Simulation summary

compound & space group & functional & remark & result & expt. \\
\hline
Ra$_2$AcBiO$_6$ & C2/m & r2SCANh & - & theoretical least direct gap 3.77 eV; density 9.03 g/cm³; energy above competing phases -76 meV/atom & - \\
ordered Cs$_{0.75}$K$_{0.25}$Pb & P$\bar{4}$n2 & HSE06 hybrid DFT & - & theoretical least direct gap 1.13 eV & - \\
AgMn$_2$FeSe$_4$ & I$\bar{4}$2m & HSE06 hybrid DFT & - & theoretical least direct gap 2.02 eV & - \\
BiAu$_3$I$_6$ & P$\bar{1}$ & HSE06 hybrid DFT & - & theoretical least direct gap 2.02 eV & - \\
InAlSe$_3$ & R3m & HSE06 hybrid DFT & - & theoretical least direct gap 1.84 eV & - \\
Sr$_3$Mg$_2$Cu$_2$P$_4$ & P$\bar{3}$m1 & HSE06 hybrid DFT & - & theoretical least direct gap 1.65 eV & - \\
ordered Rb$_{0.5}$Li$_{2.5}$OF & C222 & GGA-PBE & - & theoretical least direct gap 3.70 eV & - \\
Tl$_2$HgSnSe$_4$ & I$\bar{4}$2m & HSE06 hybrid DFT & - & theoretical least direct gap 1.13 eV & band gap 1.26 eV \\
CaBe$_2$N$_2$ & I4/mcm & HSE06 hybrid DFT & - & theoretical least direct gap 3.79 eV & - \\
Cs$_2$Sn$_2$Se$_2$S$_3$ & C2/c & HSE06 hybrid DFT & - & theoretical least direct gap 2.16 eV & - \\
CsLa$_2$CuSe$_6$ & C2/m & HSE06 hybrid DFT & - & theoretical least direct gap 0.92 eV & - \\
RbCaCl$_3$ & Pnma & GGA-PBE & - & theoretical least direct gap 5.42 eV & - \\
ordered Ba$_{0.5}$Sr$_{0.5}$ThO$_3$ & P2$_1$/m & r2SCAN meta-GGA & - & theoretical least direct gap 4.63 eV & - \\
Na$_2$RuIrO$_6$ & R$\bar{3}$ & r2SCAN+rVV10 & - & theoretical least direct gap 0.29 eV & - \\
Tm$_6$C$_2$O$_5$ & R$\bar{3}$m & HSE06 hybrid DFT & 4f levels left out & theoretical least direct gap 1.14 eV & - \\
cubic KCdF$_3$ & Pm$\bar{3}$m & r2SCAN meta-GGA & - & theoretical least direct gap 5.70 eV & - \\